Calculated properties

* wurtzite GaAs (P63mc), +3.6% uniaxial strain along [11-20]: LDA (remark: without LO-TO splitting) highest phonon wavenumber at q = 0 (without LO–TO splitting) 270 cm^-1; vs experiment: GaAs (P63mc): highest zone-centre phonon = 267 cm⁻¹ (nanostructure, Raman scattering at room temperature)
* CuAu-ordered Ga2AsP (P-4m2), +3% biaxial strain in the (001) plane: PBE0@PBE theoretical direct gap Eg,dir 1.741 eV; vs experiment: GaP0.5As0.5 (alloy, F-43m): smallest direct gap = 2.04 eV (polycrystal, 1e+17 carriers per cm³, 300 K, electroreflectance)
* Cu3Pd3Sb2 (#119), lattice fixed to that of Pt3Pd3Sb2: PBEsol theoretical band gap Eg 0.0 eV
* SrAl2Se4 (#66): PBEsol (remark: doubtful) directional harmonic mean hole mass ⟨1/mh*⟩⁻¹ 0.676 m0
* In2GaAlSb4 (#25): PET-MAD-S 1.6+D3(BJ) (machine-learned potential) lowest Γ-point phonon frequency excluding acoustic modes (imaginary reported as negative) 43.44 cm^-1
* RuCoPd2Si8 (#10): PET-OMat-S (machine-learned potential) (remark: doubtful: it relaxed to a cell whose proportions differ from the given one's by over 8%) lowest Γ-point phonon frequency excluding acoustic modes (imaginary reported as negative) 62.18 cm^-1
* epsilon-FeSi-type NiSi: vdW-DF-C09 volume per atom 11 Å³/atom; vs experiment: NiSi (Pnma): volume = 12.09 Å³/atom (diffraction)
* MgHgO2 (#156): PBE ΔEf -1.3 eV per atom
* Ta2WMoP4 (Pmm2), -0.5% uniaxial strain along [100]: PBEsol volume per atom 15 Å³/atom
* Na4Ag4SeSTe2 (#107), +1.2% equibiaxial strain in (001): PBEsol total energy per atom referenced to zero strain 0.919 meV per atom, mean in-plane normal stress in the tension-positive convention 0.623 GPa
* Cd3Se2Te (#156), P3m1 ordering, 17% unlike pairs: WC theoretical band gap Eg 0.0 eV
* MoVSn2Se8 (#6): LDA (remark: doubtful: it includes the strain energy of another functional's geometry) ΔEf -0.5 eV per atom
* SnPt2S6 (P-3m1): PBE+D3(BJ) lattice parameter a 3.601 Å, lattice constant c 15.32 Å, density 6.766 g/cm^3, mean NN distance 2.453 Å, minimum first-shell distance around Sn 2.565 Å, first-shell Sn bond distance (max.) 2.565 Å
* α-cristobalite SiO2 (#92): r2SCAN+D4 ΔEf -3.1 eV per atom; vs experiment: formation enthalpy = -907.6 kJ/mol, or -3.1357 eV/atom (α-cristobalite, 298.15 K)
* HfZr2TiO8 (#111), +1.5% [001] uniaxial strain, lateral dimensions fixed: PBEsol total energy per atom referenced to zero strain 2.637 meV per atom, uniaxial stress (+ tensile, − compressive) 5.613 GPa
* CdMnO2 (#12): WC maximum local spin moment 4.045 μB
* Zr2SnSe6, nanosheet: LDA (remark: doubtful) WF 5.9 eV
* Sc2AlN3 (#71): PBE theoretical band gap Eg 0.5 eV
* Mg4CdTe5 (#160): MACE-MPA-0 (machine-learned potential) Voigt–Reuss–Hill shear modulus 11.66 GPa, Young's modulus E in the Hill approximation 31.40 GPa, C11 53.23 GPa, C12 26.52 GPa, C13 22.88 GPa, C33 56.10 GPa
* 3R-WS2: rev-vdW-DF2 theoretical direct gap Eg,dir 1.882 eV; vs experiment: smallest direct gap = 2.06 eV (3R, 77 K, A exciton transition energy, exciton binding not added)
* Pb2ZrTiO6 (#107), -1.5% equibiaxial strain in (001): WC theoretical band gap Eg 2.2 eV
* ZrO2 (#137), +2% equibiaxial strain in (001), other strain components zero: GW (G₀W₀@PBE) theoretical direct gap Eg,dir 5.236 eV; vs experiment: ZrO2 (tetragonal, P42/nmc): smallest direct gap = 5.87 eV (film, nanostructure, 5 nm layers in Al2O3 nanolaminate, Al2O3 absorption subtracted, optical transmission and reflection)
* LiAuO2 (#15): SevenNet-l3i5 (machine-learned potential) volume per atom 14 Å³/atom
* CsPbI3 (#221), at 2 GPa: PET-MAD-S 1.6+D3(BJ) (machine-learned potential) volume per atom 45 Å³/atom; vs experiment: CsPbI3 (Pnma) at ambient pressure: volume = 44.39 Å³/atom (293 K, diffraction)
* Lu2PBi (#166): MACE-MPA-0 (machine-learned potential) volume per atom 25 Å³/atom
* Sr5Al9 (R-3m): r2SCAN+rVV10 near-Fermi-level density of states (DOS, window half-width ≈ 0.4 eV) 0.409 states/eV per atom
* CuAu-ordered GaAlN2 (P-4m2), -1.5% biaxial strain in the (110) plane: HSE06@PBE theoretical direct gap Eg,dir 4.026 eV
* Cd2PI (#160), +0.75% equibiaxial strain in (0001): PBE+D3(BJ) volume per atom 31 Å³/atom
* Pd3Ni5Si8 (Cm), +3% uniaxial strain along [001]: PBE volume per atom 13 Å³/atom
* HfTaW2Mo2 (#44): PET-MAD-S 1.6 (machine-learned potential) (remark: without LO-TO splitting) highest phonon wavenumber at q = 0 (without LO–TO splitting) 323 cm^-1
* InGaTe2 (#140), +0.8% axial strain in the [001] direction: PBE volume per atom 31 Å³/atom
* TaNb3N4 (#25): PBE Voigt–Reuss–Hill shear modulus 237.6 GPa, Young's modulus E in the Hill approximation 571.0 GPa, Poisson's ratio (Voigt–Reuss–Hill average) 0.202, polycrystalline longitudinal sound velocity 8.062 km/s, transverse sound velocity vt of the polycrystalline aggregate 4.928 km/s